PdNiTe (space group Pnma) was studied in PBEsol, where its average DOS within approximately ±0.4 eV of the Fermi level equals 0.498 states/eV per atom. PdAu2Sn2Sb2 (space group C2/m) was studied in r2SCAN, where its closest atom–atom distance equals 2.717 Å. A (110) slab of YScAgCu (space group F4̄3m) (7.2 Å film) was studied in PBEsol, where its calculated E_gap equals 0.00 eV. Experimentally, undoped Cd4HgTe5 (alloy, F-43m) has a band gap of 1.05 eV (300 K, optical transmission). The neutral V_Cd defect (site 2 of 2) in Cd₄HgTe₅ (space group I4̄m2) (30-atom cell) was studied in PBEsol, where its calculated largest energy gap near the Fermi level equals 0.430 eV and its calculated E_gap (HOMO-LUMO) equals 0.000 eV.